{"compound": "stannite-type Cu₂MnSnS₄", "method": "WC", "electronic density of states near the Fermi level (within about 0.2 eV) [states/eV per atom]": 0.164, "spin polarisation near the Fermi level [%]": 26.85, "largest local magnetic moment (spin contribution) [μB]": 3.871, "observed": "ordered moment = 4.28 μB (for Mn, at 2 K, by neutron diffraction, on a single crystal)"}
{"compound": "intermetallic IrAl₈", "space_group": "I4/mmm", "system": "P = 10 GPa", "method": "LDA", "theoretical VBM–CBM gap [eV]": 0.0}
{"compound": "HfSn₂PtSe₈ (hafnium tin platinum selenide)", "space_group": "P2/m", "method": "LDA", "theoretical VBM–CBM gap [eV]": 0.3}
{"compound": "As2 In4 P1 Sb1", "space_group": "I-4", "method": "rSCAN", "remark": "doubtful: it includes the strain energy of another functional's geometry", "E_f [eV/atom]": -0.3}
{"compound": "In₂MnZnF₆ (indium manganese zinc fluoride)", "space_group": "Fm-3m", "system": "under uniaxial strain of -2% in the [110] direction", "method": "N12", "theoretical VBM–CBM gap [eV]": 1.8}
{"compound": "RaAg2SiSe4", "space_group": "I222", "method": "HSE06", "electron effective mass m* [m_0]": 0.20}
{"compound": "C5H9Br4Hg2NO2", "space_group": "P1", "system": "on the lattice of C5H9Cl4Hg2NO2", "method": "HSE06+D3", "theoretical VBM–CBM gap [eV]": 4.0}
{"compound": "CdSr4O5", "space_group": "C2/m", "method": "HSE06", "theoretical minimum direct band gap [eV]": 3.998}